First-principles data

Crystal, Space group, Case, Theory, Remark, Result, measured
ordered GeTe0.75S0.25, R3m, -, PBE, -, θD^el 218.1 K, -
MgS2, R-3m, "(11-20) face, t_film = 15.9 Å", PET-OMAD-S (machine-learned potential), -, specific surface energy 0.6 J m-2, -
zinc-blende BAs, -, -, HSE06@PBE, -, computed largest energy gap near the Fermi level 1.850 eV; computed electronic gap between occupied and empty levels 1.850 eV, "band gap = 1.83 eV (zincblende, single crystal, UV-Vis transmission)"
ordered Hf0.75Zr0.25O2, P-4m2, "Ta_Zr center, on 1 of 4 sublattice sites", PBE, -, substitution energy E_sub 3.4 eV, -
Cs4SnTeS3, R3m, -, PBE, doubtful: it includes the strain energy of another functional's geometry, energy relative to the composition-weighted average of Cs4SnS4 and Cs4SnTe4 in their P-43m forms 16.88 meV per atom, -
RbCdScN2, Pmm2, "K substituting for Rb, 1 in 6", r²SCAN, -, substitution energy E_sub 0.0 eV, -
AlGaN2, P3m1, "(11-20) surface, 6.3 Å film", PBE0@PBE, -, computed lowest direct band-gap energy E_dir 4.264 eV, -
L10 FeNi, P4/mmm, "(110) face, t_film = 3.5 Å", PBEsol, -, work function φ 4.7 eV, -
CdI2, -, two-dimensional crystal, HSE06, -, computed Eg 3.5 eV, -
LiAuO, I4/mmm, "(100) surface, 9.2 Å film", HSE06+D3(BJ)-ATM, -, work function φ 6.2 eV, -
NiZnSn2, P-3m1, "(10-10) face, t_film = 3.7 Å", PET-OMat-S (machine-learned potential), -, specific surface energy 0.7 J m-2, -
BiSb3Te6, Cm, "sheet, 2 layers", PBE+D3(BJ), -, cleavage energy Ecl 0.6 J m-2, -